How well do first-principles methods describe 3C-BaRuO3?

Lattice constant a. Calculations give 4.025 Å with r2SCAN meta-GGA, 3.975 Å with GGA-PBEsol and 4.044 Å with GGA-PBE. Experiment gives 4.006 Å (powder X-ray diffraction).

Net moment. Calculations give 0.215 μB/atom with AM05, 0.288 μB/atom with GGA-PBEsol, 0.31 μB/atom with PBEsol+SOC, 0.444 μB/atom with HSE03, 0.226 μB/atom with LDA+SOC, 0.286 μB/atom with vdW-DF-C09, 0.524 μB/atom with LAK, 0.207 μB/atom with DFT-LDA, 0.448 μB/atom with r2SCAN meta-GGA, 0.36 μB/atom with RPBE, 0.461 μB/atom with rSCAN, 0.436 μB/atom with r2SCAN+rVV10, 0.416 μB/atom with GGA-PBE and 0.4 μB/atom with HSE06 hybrid DFT. Measurements give 0.16 μB (saturation moment per atom, 3C cubic perovskite).

Curie temperature. Calculations give 403 K with r2SCAN meta-GGA. In the lab it is 60 K (cubic perovskite, synthesised at 18 GPa).